DFT results

compound  symmetry  case  method  remark  result  measured
Ga3PAsSb  P3m1  -  PET-OMat-S (machine-learned potential)  without LO-TO splitting  highest zone-center phonon 327 cm-1  -
Li2Ba2PAs  Pmm2  -  PBE  -  theoretical band gap 0.64 eV  -
hexagonal Hf₆CoBi₂  P6̄2m, No. 189  +3% (0001) biaxial strain, out-of-plane dimension fixed  PBE  -  density of states within about 0.2 eV of the Fermi level 0.682 states/eV per atom; energy relative to the unstrained cell 30.19 meV/atom; mean in-plane stress, positive in tension 6.971 GPa  -
cubic BaSrHf₂O₆  Fm3̄m, No. 225  -  PBE  -  volume 14.6 Å³/atom  -
TiSiC2  P63mc  +1.5% biaxial strain in the (0001) plane  PBEsol  -  energy relative to the unstrained cell 6.107 meV/atom; mean in-plane stress, positive in tension 5.691 GPa  -
tetragonal LiOH  P4/nmm, No. 129  -  HSE06@PBE  -  theoretical band gap 6.23 eV  -
trigonal Ge₄SSe₇  P3m1, No. 156  -  PBEsol  doubtful: it includes the strain energy of another functional's geometry  formation energy -0.17 eV/atom  -
monoclinic HfO₂  -  (010) in-plane biaxial strain of +0.5%  PET-OMAD-S (machine-learned potential)  -  volume 11.4 Å³/atom  unstrained HfO2 (P21/c): volume = 11.53 Å³/atom (diffraction)